Calculations on BeZn3S4 (R3m) with r2SCAN yield a volume of 18 Å^3/atom.

Calculations on trigonal Hf2SSe2Te (No. 156) with optB88-vdW yield a volume of 26 Å^3/atom.

With GAM, we obtain for chalcopyrite P2SnZn (No. 122) a volume of 23 Å^3/atom.

Calculations on rhombohedral As4Ga3In4P3 (No. 160) (-3% strain applied along the [0001] axis) with PBEsol yield a volume of 24 Å^3/atom.

With PET-OMat-S (machine-learned potential), we obtain for rhombohedral NaS2Sc (No. 160) a volume of 21 Å^3/atom.

Calculations on monoclinic Mg5Y (No. 10) with PBEsol+U yield a volume of 24 Å^3/atom.

With r2SCAN, we obtain for coesite (O2Si) (No. 15) (biaxially strained by +1% in the (010) plane) a volume of 12 Å^3/atom. Measurements on unstrained O2Si (C2/c) find a volume of 12.71 Å³/atom (diffraction).

Calculations on orthorhombic AuPt (No. 59) with r2SCAN yield a volume of 16 Å^3/atom.